| Formula | Symmetry | lab value | Theory | Isotropic shear modulus [GPa] | Isotropic Young's modulus [GPa] | Isotropic Poisson's ratio | Elastic constant C11 [GPa] | Elastic constant C12 [GPa] | Elastic constant C13 [GPa] |
|---|---|---|---|---|---|---|---|---|---|
| hcp Dy | P63/mmc | shear modulus 25.4 GPa (hcp), Young's modulus 63 GPa (293 K), Poisson's ratio 0.247 (hcp, 300 K), C11 74 GPa (295 K, measured values compiled by Hearmon), C12 26.16 GPa (hexagonal, single crystal, 298 K), C13 21.8 GPa (single crystal) | revTPSS | 26.6 | 65.7 | 0.236 | 72.7 | 19.8 | 25.6 |